{"formula": "trigonal SSeW", "sg": "P-3m1", "case": "under biaxial strain of +3% in the (0001) plane", "xc": "GFN1-xTB (tight binding)", "cell volume per atom [Å3/atom]": 18.9}
{"formula": "monoclinic BaO12Sb4Sr", "sg": "P2/m", "case": "+0.75% uniaxial strain parallel to [100]", "xc": "GGA-PBEsol", "cell volume per atom [Å3/atom]": 15.3}
{"formula": "monoclinic Cd6S3Se2Te", "sg": "Cm", "case": "under biaxial strain of -0.5% in the (001) plane", "xc": "Stillinger-Weber (force field)", "cell volume per atom [Å3/atom]": 27.0}
{"formula": "orthorhombic Sb4Se3Te3", "sg": "Pmn21", "case": "under biaxial strain of -1% in the (010) plane", "xc": "PET-MAD-S 1.6+D3(BJ) (machine-learned potential)", "cell volume per atom [Å3/atom]": 30.3}
{"formula": "In2GaAlN4", "sg": "Cm", "xc": "GFN1-xTB (tight binding)", "cell volume per atom [Å3/atom]": 14.8}
{"formula": "HfZrVN3", "sg": "P3m1", "xc": "r²SCAN", "remark": "doubtful", "cell volume per atom [Å3/atom]": 10.8}
{"formula": "trigonal C2SiTa", "sg": "P3m1", "xc": "GGA-PBEsol", "cell volume per atom [Å3/atom]": 11.7}
{"formula": "Heusler Au2InY", "lab value": "volume = 20.47 Å³/atom (diffraction)", "xc": "r²SCAN", "cell volume per atom [Å3/atom]": 21.0}
{"formula": "tetragonal strontium gold oxide SrAu2O4", "sg": "I41/a", "lab value": "volume = 13.88 Å³/atom (diffraction)", "xc": "GGA-PBEsol", "cell volume per atom [Å3/atom]": 14.1}
{"formula": "zincblende PbSe", "lab value": "PbSe (Fm-3m): volume = 28.45 Å³/atom (120 K, diffraction)", "xc": "r2SCAN+rVV10", "cell volume per atom [Å3/atom]": 39.4}
{"formula": "tetragonal strontium niobium titanium oxide Sr2NbTiO6", "sg": "P4/mmm", "xc": "GGA-PBE", "cell volume per atom [Å3/atom]": 12.9}
{"formula": "monoclinic GeN8Si3Sn2", "sg": "Pm", "case": "under biaxial strain of -2% in the (010) plane", "xc": "PET-OMat-S (machine-learned potential)", "cell volume per atom [Å3/atom]": 12.4}